Simulation summary

compound, symmetry, system, functional, remark, result, lab value
TaPb2FeO6, "Fm-3m, no. 225", "Zr_Fe, 1/4 substitution", PBEsol, -, net spin moment of the cell 14 μB; largest spin moment on one atom 3.891 μB, -
Mo4S3Te5, -, "As substituting for Te (site 2 of 5) in a sheet, 10% As", PBEsol, -, height between the outermost atoms 10.92 Å; mean distance from the doped site to its 3 nearest neighbours 2.555 Å; change in area per atom -0.672 %, -
Mg3P2 (trimagnesium diphosphide), "Pn-3m, no. 224", "(111) surface plane, 10.4 Å thin film", PBE+D3, -, ionization energy 3.92 eV, -
TiO2(B), C2/m, -, PBE, -, formation energy -3.05 eV per atom, "TiO2 (phase not stated): formation enthalpy -944.7 kJ/mol, or -3.264 eV/atom (298 K)"
alpha-scandium(0001), -, 10.2 Å thin film, PBEsol, -, work function 3.55 eV, Sc (P63/mmc): work function 3.5 eV
Al3Ru2, "I4/mmm, no. 139", "Cd_Al (next to 9 Al and 5 Ru), 1/27 substitution", r²SCAN, -, density of states within about 0.4 eV of the Fermi level 0.307 states/eV per atom, -
Sn3Zr2S5Se5, "P3m1, no. 156", -, PET-OMat-S+D3(BJ) (machine-learned potential), -, volume 23.9 Å³ per atom, -
Co3B (tricobalt boride), "Pnma, no. 62", -, r2SCAN+rVV10, -, density of states within about 0.4 eV of the Fermi level 0.804 states/eV per atom; spin polarisation near the Fermi level -63.18 %; largest spin moment on one atom 1.481 μB, "ordered moment 1.116 μB (for Co, saturation magnetization)"
ordered MoS0.25SeTe0.75, "Pm, no. 6", -, r²SCAN, -, theoretical widest gap near the Fermi level 0.750 eV; theoretical gap between filled and empty levels 0.750 eV, -
HfZnSb2, "R3m, no. 160", -, PBE, -, lattice constant a 4.519 Å; lattice constant c 21.82 Å; density 6.294 g/cm³; mean distance to the nearest neighbour 2.729 Å; shortest distance between two atoms 2.663 Å, -
FeMn(110), "P4/mmm, no. 123", 5.1 Å thin film, PBEsol, doubtful, surface energy 3.98 J/m², -
Ga3PAsSb, P3m1, "(11-20) surface, 4.0 Å film", r²SCAN, doubtful: it includes the strain energy of another functional's geometry, surface energy 0.49 J/m², -
CuBiOTe, P4/nmm, "(100) surface, 4.0 Å film", r²SCAN, -, ionization energy 3.72 eV, -
Nb5Hf3C5N3, "Amm2, no. 38", -, r²SCAN, -, density of states within about 0.4 eV of the Fermi level 0.290 states/eV per atom, -
hexagonal lanthanum trichloride(0001), -, 8.7 Å thin film, PBE, -, surface energy 0.27 J/m², -
NbTa2C3, "P-3m1, no. 164", "V_C (q = 0) (next to 6 Ta), 24 atoms per supercell, pure elements as reference", r²SCAN, -, formation energy 0.84 eV, -
CuAgCl2, "P3m1, no. 156", -, SevenNet-0 (machine-learned potential), -, elastic constant C44 5.38 GPa; Poisson's ratio (Hill average) 0.422; longitudinal speed of sound in a polycrystal 3.446 km/s; transverse speed of sound in a polycrystal 1.267 km/s; elastic Debye temperature 150.6 K, -
Cu2MoTi, "Pmn21, no. 31", -, PET-OMat-S (machine-learned potential), -, formation energy 0.15 eV per atom, -
LuFe2, Fd-3m, "Zn substituting for Fe, 1 in 16", LAK, -, density of states within about 0.4 eV of the Fermi level 0.520 states/eV per atom; spin polarisation near the Fermi level -48.23 %; largest spin moment on one atom 2.480 μB, -
TiN (titanium(III) nitride), -, "(110) surface plane, 10.4 Å thin film", LDA, -, surface energy 3.41 J/m², -
TiSSe, "P3m1, no. 156", "two-dimensional (2D) nanosheet, N = 3 layers", PBE+D3(BJ), doubtful, work function 5.51 eV, -
magnesium metasilicate ilmenite(0001), -, 9.1 Å thin film, r²SCAN, -, surface energy 1.25 J/m², -
α-cristobalite silicon(IV) oxide(001), "P41212, no. 92", 7.1 Å thin film, PBE, -, surface energy 1.90 J/m², SiO2 (phase not stated): mean surface energy 0.307 J/m² (silica)
WNbS2Se2, "P3m1, no. 156", -, GFN1-xTB (tight binding), -, density of states within about 0.4 eV of the Fermi level 0.540 states/eV per atom, -